Simulation summary

At the PBE+D3(BJ) level, SbTaCl8 [Cmmm] (at 1.5 GPa) shows an effective mass of electrons of 0.55 mₑ.
According to GGA-PBE, Al$_{2}$BN$_{5}$Y$_{2}$ [R3m] (constrained to the Sc$_{2}$Al$_{2}$BN$_{5}$ lattice) has an effective mass of electrons of 0.27 mₑ.
At the WC level, CaMg2 [P63/mmc] shows a calculated E$_{g}$ of 0.00 eV.
According to PET-OMat-S (machine-learned potential), Ga3Al2N5 [R3m] (-0.75% biaxial strain in the (0001) plane) has a volume of 11.2 Å^3/atom.
According to PBE+D3(BJ), ZnCdSn2O4 [Amm2] (remark: doubtful: it includes the strain energy of another functional's geometry) has an enthalpy of formation of -1.10 eV atom⁻¹.
At the LDA level, 3R-S$_{2}$W [R3m] (uniaxial [0001] strain of +1%) shows an effective mass of electrons of 0.50 mₑ.
According to r2SCAN+D3(BJ), Ga6Se5S [Cm] has a volume of 24.0 Å^3/atom.
As measured, In (I4/mmm) has a volume of 26.14 Å³/atom (diffraction). According to GGA-PBEsol, In [Pm$\bar{3}$m] has a volume of 27.3 Å^3/atom.
According to BLYP, B$_{4}$ThTi [Cmmm] (constrained to the ThVB$_{4}$ lattice) has a density of states N(E) averaged over approximately E$_{F}$ ± 0.4 eV of 0.336 states/eV per atom.
According to SevenNet-l3i5 (machine-learned potential), CuIr [R$\bar{3}$m] has an elastic-constant Debye temperature T$_{D}$ of 307.4 K.
At the LDA level, Co$_{4}$Cu$_{2}$IrNi [P2/m] shows a volume of 10.9 Å^3/atom.
According to GGA-PBE, MnFe2Pt [Pmm2] (+3% uniaxial strain along [010]) has a magnetic moment per atom of 2.35 μ_B/atom.
At the GGA-PBE level, CHf$_{4}$N$_{3}$ [Cmmm] (uniaxial [010] strain of +1.5%) shows a density of states N(E) averaged over approximately E$_{F}$ ± 0.2 eV of 0.242 states/eV per atom.
According to GGA-PBEsol, CHf$_{2}$N$_{2}$Nb [Imm2] has a calculated E$_{g}$ of 0.00 eV.
At the GGA-PBEsol level, InN$_{2}$Sc [R$\bar{3}$m] shows a harmonic mean of the directional hole effective masses of 0.402 mₑ.
At the r²SCAN level, Ni$_{3}$PtSi$_{4}$ [Pm] (uniaxial [001] strain of -1.2%) shows a cell parameter a of 5.231 Å, a unit-cell parameter b of 3.437 Å, a c lattice constant of 5.637 Å, a mass density of 7.923 g/cc, a mean nearest-neighbour distance of 2.296 Å and a minimum first-shell coordination distance d$_{min}$ of Si of 2.235 Å.
According to r²SCAN, Co$_{5}$Ge$_{2}$Si$_{3}$ [P4/mmm] has a magnetic moment per atom of 0.39 μ_B/atom.
In the lab, Al2Se3 (wurtzite, P63mc) shows a band gap of 3.1 eV (298 K). According to HSE06@PBE, Al$_{2}$Se$_{3}$ [R3] has a calculated smallest direct gap of 2.143 eV.
In experiments on InNi2O6Sb (R3), the ordered moment is 1.89 μB (for Ni, at 1.7 K, by neutron diffraction, on a powder). At the PBE+D2 level, InNi$_{2}$O$_{6}$Sb [R3] shows a highest spin magnetic moment among all atomic sites of 1.413 μB.
At the LDA level, Ba$_{2}$O$_{9}$SrTi$_{3}$ [Pm] (remark: doubtful: it includes the strain energy of another functional's geometry) shows an enthalpy of formation of -3.56 eV atom⁻¹.
According to GGA-PBEsol, AlB2-type TiB2 [P6/mmm] has a lowest optical phonon frequency at Γ (imaginary shown as negative) of 525.8 1/cm.
According to rSCAN, a two-dimensional structure of CdO (remark: doubtful) has a CBM depth below vacuum of 3.97 eV.
According to LDA, In2ClI [Amm2] has a calculated E$_{g}$ of 0.60 eV.
At the HSE06@PBE level, GeO$_{8}$Si$_{2}$Sn [C2] shows a calculated smallest direct gap of 5.160 eV.